When La3FeO6 [No. 36] is calculated with DFT-PBEsol, the calculated band gap is 1.50 eV.
We ran HSEsol on Cu3Au-type PtNi3 (spin polarization neglected) and found that its calculated band gap is 0.00 eV.
We ran DFT-HSE06 on CdIn2SiO6 [No. 146] (+3% strain applied along the [0001] axis) and found that its calculated band gap is 2.85 eV.
When TeO2 [No. 46] (under +1.5% shear between [001] and [100]) is calculated with LAK, the calculated band gap is 3.29 eV. Experimentally, unstrained TeO2 (amorphous) has an optical gap of 3.79 eV (UV optical absorption).
We ran HSE12 on NbW4Mo5 [P4/mmm] and found that its calculated band gap is 0.00 eV.
When PtCd8 [I4/mmm] is calculated with DFT-PBEsol, the calculated band gap is 0.00 eV.
We ran vdW-DF2 on TaIr2 [No. 65] and found that its calculated band gap is 0.00 eV.
When W2CoPt2Si4 [P3m1] is calculated with DFT-HSE06, the calculated band gap is 0.00 eV.
When CoPtIr2Ge2Si6 [No. 6] (-3% equibiaxial strain in (001)) is calculated with DFT-r2SCAN, the calculated band gap is 0.00 eV.
When CSe2 [R-3c] is calculated with r2SCAN+rVV10, the calculated band gap is 2.29 eV.
When Cs2TlRhF6 [No. 225] is calculated with DFT-HSE06, the calculated band gap is 4.36 eV.
When ScInSe2 [No. 164] (with the lattice vectors of ScInTe2) is calculated with SCAN, the calculated band gap is 0.36 eV.
When CdHgBeTe3 [No. 107] (under an applied pressure of 1 GPa) is calculated with DFT-HSE06, the calculated band gap is 0.00 eV.
When In3GaBAs5 [R3m] is calculated with DFT-HSE06, the calculated band gap is 0.00 eV.
When BaHfAs2O8 [No. 12] is calculated with r2SCAN0, the calculated band gap is 7.19 eV.
When Rb4BeAsP [No. 160] is calculated with DFT-HSE06, the calculated band gap is 1.44 eV.
We ran HSEsol on CeBiTe [No. 129] and found that its calculated band gap is 0.00 eV.
When Nb4Ru2NiAl9 [No. 99] is calculated with HSE12s, the calculated band gap is 0.00 eV.
We ran DFT-HSE06 on chalcopyrite CdGeAs2 [I-42d] and found that its calculated band gap is 0.49 eV. In experiments on it, the band gap is 0.57 eV.
We ran HSE12 on TaCo2B4 [No. 71] and found that its calculated band gap is 0.00 eV.
We ran DFT-PBEsol on FeNi2Te4 [No. 12] (+1% equibiaxial strain in (100)) and found that its calculated band gap is 0.00 eV.
When Hf2TiS4Se2 [No. 8] (-0.5% equibiaxial strain in (001)) is calculated with MS-PBEl, the calculated band gap is 0.43 eV.
We ran Hartree-Fock on Hg2GeTe4 [No. 82] (-3% equibiaxial strain in (100)) and found that its calculated band gap is 5.87 eV. As measured, unstrained Hg2GeTe4 (I-4) has a band gap of 0.4 eV (polycrystal, Goldsmid-Sharp estimate from the measured Seebeck maximum).
We ran r2SCAN+D3(BJ) on CCl3F3Sn [No. 12] and found that its calculated band gap is 4.29 eV.
When CsAuSe2 [P4/mbm] (at 0.5 GPa) is calculated with DFT-HSE06, the calculated band gap is 1.80 eV.
When MnFe [P6mm] is calculated with rSCAN, the calculated band gap is 0.00 eV.
We ran DFT-PBEsol on PtCoO2 delafossite (under +3.38% shear between [1-100] and [0001]) and found that its calculated band gap is 0.00 eV. Experiment gives unstrained PtCoO2 (delafossite 3R, R-3m) a band gap of 0 eV (metallic, no gap).
When an isolated sheet of ZrSnS2Se2 (strained -0.5% along both in-plane axes) is calculated with WC, the calculated band gap is 0.00 eV.
We ran vdW-DF2 on CoNi7 [No. 139] and found that its calculated band gap is 0.00 eV.
When ordered KBr0.8I0.2 [No. 12] (with the lattice vectors of Tl5Br4I) is calculated with DD-PBE0, the calculated band gap is 6.55 eV.
We ran DFT-HSE06 on SrYF5 [No. 123] and found that its calculated band gap is 8.66 eV.
When Zn6CAs2 [No. 162] (under an applied pressure of 10 GPa) is calculated with DFT-HSE06, the calculated band gap is 0.00 eV.